## 6R-CaGe2 (space group R-3m)
PBE+D3 results
computed E_gap: 0.00 eV

## Zr4C3N (space group R-3m)
DFT-PBEsol results
V/N: 12.5 Å³/atom

## TlI, nanosheet, in-plane strain: +1%, biaxial
WC results
CBM effective mass: 0.29 m0

## Y2ScInN4 (space group Cm, No. 8), biaxial ε∥ = -1%, (001) plane
DFT-PBEsol results
remark: without LO-TO splitting
maximum zone-center phonon frequency (no LO-TO splitting): 592 1/cm

## ordered Ba0.25Ca0.75O (space group C2/m, No. 12), biaxial ε∥ = -0.75%, (010) plane
rigid-ion Morse (force field) results
V/N: 15.0 Å³/atom

## ordered Hf0.5Zr0.5O2 (space group P21/m, No. 11), biaxial ε∥ = -1.6%, (001) plane
DFT-PBEsol results
maximum first-shell bond length around zirconium: 2.097 Å
out-of-plane strain ε⊥ for the (001) orientation: 1.291 %

## ordered Sn0.1Si0.4Ge0.5 (space group Cm, No. 8), +4.5% axial strain along [001] at fixed cross-section
DFT-PBE results
mean nearest-neighbour distance: 2.471 Å
shortest bond length from Si to its first coordination sphere: 2.432 Å
maximum first-shell bond length around silicon: 2.524 Å

## Hf2ZrCr2N5 (space group R3m, No. 160), biaxial ε∥ = +1.5%, (0001) plane
DFT-PBEsol results
magnetic moment per atom: 0.47 μB/atom

## ordered In0.75Ga0.25Se (space group Pm, No. 6), uniaxial [100] strain of -2.4%
PBE+D3(BJ) results
V/N: 27.8 Å³/atom

## FeCo3PtNi3 (space group P4mm, No. 99), uniaxial [001] strain of -1%
DFT-PBE results
computed E_gap: 0.00 eV

## Ge2Bi2Te5 (space group R3m, No. 160), biaxial ε∥ = +2%, (0001) plane
rev-vdW-DF2 results
V/N: 32.6 Å³/atom

## LiRh2As (space group Fm-3m, No. 225), at 6 GPa
PET-OMat-S (machine-learned potential) results
V/N: 12.6 Å³/atom

## MnPd2Sb (space group Pm-3m, No. 221)
DFT-PBE results
magnetic moment per atom: 1.08 μB/atom
experiment: MnPd2Sb (L2_1 Heusler, Fm-3m): saturation moment per atom 1.1 μB

## TiVRe (space group Imma, No. 74)
DFT-PBEsol results
crystallographic density Dx: 10.47 g cm⁻³
mean nearest-neighbour distance: 2.654 Å
unit-cell parameter a: 4.997 Å
b lattice parameter: 5.090 Å
c: 7.110 Å
Ti-site bond length averaged over the 16 nearest neighbours: 2.987 Å

## TaCrC2 (space group R-3m)
MACE-MPA-0 (machine-learned potential) results
arithmetic mean of the Voigt and Reuss shear moduli: 154.1 GPa
isotropic Young's modulus in the Voigt–Reuss–Hill (VRH) scheme: 390.5 GPa
single-crystal elastic constant C11: 465.6 GPa
single-crystal elastic constant C12: 162.9 GPa
single-crystal elastic constant C13: 187.1 GPa
single-crystal elastic constant C33: 515.4 GPa

## Cs2Ni2O3F2 (space group C2/m, No. 12)
PBE+U results
enthalpy of formation: -1.68 eV atom⁻¹

## Ag2CoAl (space group P3m1, No. 156), at 2.5 GPa
optB88-vdW results
magnetic moment per atom: 0.25 μB/atom

## gamma-TiCu (space group P4/nmm), -2% uniaxial strain along [001]
PET-OMAD-S (machine-learned potential) results
energy relative to the unstrained structure: 2.465 meV atom⁻¹
axial stress under uniaxial loading (tensile positive): -2.944 GPa

## 6H-SiC, biaxial ε∥ = -1%, (10-10) plane
DFT-PBE results
c: 15.03 Å
crystallographic density Dx: 3.229 g cm⁻³
mean nearest-neighbour distance: 1.882 Å
shortest bond length from C to its first coordination sphere: 1.882 Å
maximum first-shell bond length around carbon: 1.892 Å
out-of-plane strain ε⊥ for the (10-10) orientation: 0.334 %
experiment: unstrained SiC (6H, P63mc): a = 3.086, c = 15.117 Å (298 K); unstrained SiC (α (6H), P63mc): density 3.2 g/cm³

## 2H-CuGaO2 (space group P63/mmc)
PW91 results
computed E_gap: 0.76 eV
experiment: CuGaO2 (delafossite): optical gap 3.6 eV (direct absorption edge)

## Sr2ZrNbO6 (space group P4/mmm, No. 123), P4mm starting geometry
DFT-PBE results
V/N: 14.0 Å³/atom

## dolomite-type BaB2SnO6, using the BaB2TiO6 cell parameters
DFT-PBEsol results
computed E_gap: 4.31 eV

## cubic GaN
PBE+D3 results
V/N: 11.7 Å³/atom
experiment: GaN (P63mc): volume 11.52 Å³/atom (diffraction)

## In2SeS (space group P-3m1)
PBE+D3(BJ) results
mean nearest-neighbour distance: 2.598 Å
unit-cell parameter a: 3.957 Å
In-site bond length averaged over the 4 nearest neighbours: 2.647 Å

## Pt (space group Fm-3m)
EAM (force field) results
V/N: 15.7 Å³/atom
experiment: volume 15.08 Å³/atom (diffraction)

## ordered WS1.75Te0.25 (space group Cm, No. 8)
GLLB-SC results
CBM effective mass: 0.55 m0

## C15 HfV2
DFT-PBEsol results
lowest optical phonon frequency at Γ (imaginary shown as negative): -37.09 1/cm

## Sn5C7Si4 (space group P3m1)
DFT-PBEsol results
crystallographic density Dx: 5.621 g cm⁻³
mean nearest-neighbour distance: 2.029 Å
unit-cell parameter a: 2.977 Å
c: 30.42 Å
C-site bond length averaged over the 4 nearest neighbours: 1.916 Å

## ordered NbAs0.5P0.5 (space group Pc, No. 7), biaxial ε∥ = -1.5%, (001) plane
MACE-MPA-0 (machine-learned potential) results
energy relative to the unstrained structure: 8.940 meV atom⁻¹
half-trace of the in-plane stress tensor (compression negative): -5.949 GPa

## B2 TiRh (space group Pm-3m, No. 221)
optB88-vdW results
V/N: 14.9 Å³/atom
experiment: TiRh (P4/mmm): volume 14.60 Å³/atom (diffraction)

## wurtzite GaP (space group P63mc, No. 186)
GFN1-xTB (tight binding) results
lowest optical phonon frequency at Γ (imaginary shown as negative): 71.98 1/cm

## Zn2SnSiO6 (space group R3), +2.4% biaxial strain in the (0001) plane
mBJ results
CBM effective mass: 0.35 m0